Calculated properties

rhombohedral SbI₃ [R-3], freestanding sheet, 1 layer
functional: r²SCAN+D3(BJ)
calculated E_g^dir: 2.551 eV
experiment: bulk SbI3 (R-3): band gap 2.2 eV

BiYO2Te [I4mm]
functional: r²SCAN+SOC
calculated E_g^dir: 1.482 eV

ordered Sc₀.₇₅In₀.₂₅N [P2₁/m]
functional: SCAN
calculated E_g^dir: 1.317 eV

ZrSiC2 [P63mc], (10-10) surface, 11.5 Å film
functional: GLLB-SC
calculated E_g^dir: 0.871 eV

Ga3PAs2 [Imm2], (010) surface, 17.8 Å film
functional: HSE06@PBE
calculated E_g^dir: 1.866 eV

ordered Hf₀.₅Ti₀.₅O₂ (100) [Pmn2₁], 3.9 Å film
functional: PBEsol
calculated E_g^dir: 4.301 eV

MgSc₂GeO₆ (010) [P2₁/c], 5.3 Å film
functional: HSE06
calculated E_g^dir: 4.866 eV

1T-HfS₂, freestanding sheet, 2 layers
functional: HSE06@PBE
calculated E_g^dir: 3.062 eV

stishovite (SiO₂) [P4₂/mnm], (101) surface, 6.8 Å film
functional: HSE06@PBE
calculated E_g^dir: 6.371 eV
experiment: bulk SiO2 (P42/mnm): optical gap 8.75 eV (single crystal, 290 K, optical absorption threshold)

ordered Cd₀.₅Zn₀.₅S (10-10) [P6₃mc], 3.5 Å film
functional: HSE06
calculated E_g^dir: 3.136 eV

BiNbS₂Se₂ [Pm], freestanding sheet, 1 layer
functional: LDA
calculated E_g^dir: 0.334 eV

HfGeO₄ (100) [Cmmm], 12.9 Å film
functional: PBE
calculated E_g^dir: 1.426 eV